Heusler Pd2ZrAl (Fm-3m) by r²SCAN → formation energy -0.82 eV per atom
osmium digermanide (OsGe2) (C2/m) by MS2 → formation energy -0.13 eV per atom
dicalcium cuprate (Ca2CuO3) (Immm) by r2SCAN+D4 → formation energy -2.44 eV per atom
tetragonal yttrium lithium fluoride by r2SCAN0 → formation energy -4.16 eV per atom
lanthanum gold germanide LaAu2Ge2 (I4/mmm) by HSE06+D3 → formation energy -0.70 eV per atom
orthorhombic Ba2SiO4 (Pnma) by MACE-MPA-0 (a learned potential that was trained on PBE), at its own relaxed structure and not DFT's → formation energy -2.91 eV per atom; vs experiment: formation enthalpy = -2287.8 kJ/mol (298 K)
ScSI (Pmmn) by r2SCAN, corrected for spin-orbit coupling → formation energy -1.88 eV per atom
siderite (iron carbonate) by r²SCAN → formation energy -1.44 eV per atom; vs experiment: formation enthalpy = -747.68 kJ/mol (siderite, 298 K)
Ni-Sn compound Ni3Sn4 (C2/m) by rVV10 → formation energy -0.17 eV per atom; vs experiment: formation enthalpy = -177.3 kJ/mol
Ba2CuTeO6 (C2/m) by HSE06 → formation energy -1.86 eV per atom
B11 TiAg (P4/nmm) by HSE06 → formation energy -0.03 eV per atom; vs experiment: formation enthalpy = -3.199 kJ/mol (powder, direct synthesis calorimetry)
jadarite NaLiHSiB3O8 by optB86b-vdW → formation energy -2.45 eV per atom
europium hexaboride (EuB6) (Pm-3m) by HSE06+D3 → formation energy -0.53 eV per atom
pseudowollastonite-type strontium metasilicate by PET-OMATPES (a learned potential that was trained on r2SCAN), at its own relaxed structure and not DFT's → formation energy -3.25 eV per atom; vs experiment: formation enthalpy = -389.8 kcal/mol, or -3.381 eV/atom (298 K)
europium oxysulfate (Eu2O2(SO4)) (C2/c) by PBE0 → formation energy -2.46 eV per atom
α-chromium(III) oxide by SCAN → formation energy -2.53 eV per atom; vs experiment: formation enthalpy = -1128.4 kJ/mol (hexagonal, 298 K)